Rb6HgSe4 [P63mc] was studied in DFT-HSE06, where its calculated least direct gap equals 2.19 eV, its calculated band gap with spin-orbit coupling equals 2.10 eV and its calculated least direct gap with spin-orbit coupling equals 2.10 eV.

Within DFT-r2SCAN, monoclinic KDP [P2_1] is found to have a calculated least direct gap of 6.14 eV. As measured, KH2PO4 (I-42d) has a band gap of 6.95 eV (298 K).

SnIn2Br6 [R3] was studied in DFT-HSE06, where its calculated least direct gap equals 3.22 eV, its calculated band gap with spin-orbit coupling equals 2.67 eV and its calculated least direct gap with spin-orbit coupling equals 3.20 eV.

CaC2 [R-3m] was studied in DFT-HSE06, where its calculated least direct gap equals 5.16 eV and its calculated band gap with spin-orbit coupling equals 4.07 eV.

wurtzite manganese monoxide was studied in DFT-HSE06, where its calculated least direct gap equals 2.00 eV.

Sr3MgGe2O8 [C2/c] was studied in DFT-HSE06, where its calculated least direct gap equals 5.66 eV and its calculated band gap with spin-orbit coupling equals 5.66 eV.

Within DFT-HSE06, MnKRbF6 [F-43m] is found to have a calculated least direct gap of 5.72 eV.

PaYPb2S6 [R3] was studied in DFT-HSE06, where its calculated least direct gap equals 2.86 eV, its calculated band gap with spin-orbit coupling equals 2.44 eV and its calculated least direct gap with spin-orbit coupling equals 2.61 eV.

Within DFT-HSE06, TiPN3 [Amm2] is found to have a calculated least direct gap of 1.74 eV and a calculated band gap with spin-orbit coupling of 1.73 eV.

Ce2SrSe4 [I-42d] was studied in r2SCAN+rVV10, where its calculated least direct gap equals 0.97 eV.

URb2Cl5F [Cm] was studied in DFT-HSE06, where its calculated least direct gap equals 3.42 eV.

Within DFT-HSE06, AuKF5 [P-1] is found to have a calculated least direct gap of 3.44 eV, a calculated band gap with spin-orbit coupling of 3.15 eV and a calculated least direct gap with spin-orbit coupling of 3.18 eV.

C12H8AgN3O5 [P-1] was studied in r2SCAN+rVV10, where its calculated least direct gap equals 1.09 eV.

Within DFT-HSE06, Cu3LiBr4 [I-42m] is found to have a calculated least direct gap of 2.81 eV and a calculated band gap with spin-orbit coupling of 2.79 eV.

CoMg2O4 [Fd-3m] was studied in DFT-HSE06, where its calculated least direct gap equals 2.58 eV.

Within DFT-r2SCAN, W2UAg2O10 [Pnma] is found to have a calculated least direct gap of 1.46 eV and a calculated band gap with spin-orbit coupling of 1.20 eV.

Within r2SCAN+U+rVV10, Cu2Rb3Br7 [Ccce] is found to have a calculated least direct gap of 0.66 eV.

AuO [P2_1/c] was studied in DFT-HSE06, where its calculated least direct gap equals 1.17 eV, its calculated band gap with spin-orbit coupling equals 1.18 eV and its calculated least direct gap with spin-orbit coupling equals 1.18 eV.

Co2Rb3F7 [I4/mmm] was studied in DFT-HSE06, where its calculated least direct gap equals 5.13 eV.

Ba3CdSi2O8 [P-3m1] was studied in DFT-r2SCAN, where its calculated least direct gap equals 4.71 eV.

SnCs2I5Br [I4mm] was studied in DFT-HSE06, where its calculated least direct gap equals 0.88 eV, its calculated band gap with spin-orbit coupling equals 0.75 eV and its calculated least direct gap with spin-orbit coupling equals 0.75 eV. When SnCs2I5Br (alloy, Fm-3m) is measured, the band gap is 1.38 eV (film, optical absorption edge) and the optical gap is 1.38 eV (film, UV-vis-NIR absorption edge).

Within DFT-HSE06, GaMnCaSrO5 [C2] is found to have a calculated least direct gap of 2.99 eV.

Within DFT-HSE06, UNa2KF6 [R3] is found to have a calculated least direct gap of 2.16 eV.

Zn2Cd2KP3 [R-3m] was studied in DFT-HSE06, where its calculated least direct gap equals 1.06 eV and its calculated band gap with spin-orbit coupling equals 1.05 eV.

Within DFT-HSE06, C22H36CoN6O12 [P-1] is found to have a calculated least direct gap of 4.07 eV.

KRb3Cs2Br6 [C2/m] was studied in DFT-HSE06, where its calculated least direct gap equals 5.51 eV, its calculated band gap with spin-orbit coupling equals 5.34 eV and its calculated least direct gap with spin-orbit coupling equals 5.34 eV.

PaCdCl6 [R-3] was studied in DFT-HSE06, where its calculated least direct gap equals 2.99 eV.

NpMgRb2S4 [P2/m] was studied in DFT-HSE06, where its calculated least direct gap equals 2.84 eV.

PdCuLiO4 [Imma] was studied in DFT-HSE06, where its calculated least direct gap equals 2.52 eV.

Within DFT-HSE06, C5H5ClCuN2O3 [C2/c] is found to have a calculated least direct gap of 3.42 eV.

Sn2SrSe4 [I222] was studied in r2SCAN+rVV10, where its calculated least direct gap equals 1.49 eV and its calculated band gap with spin-orbit coupling equals 1.09 eV.

Within DFT-HSE06, C17H15BF2N2O2 [P-1] is found to have a calculated least direct gap of 2.53 eV and a calculated band gap with spin-orbit coupling of 2.53 eV.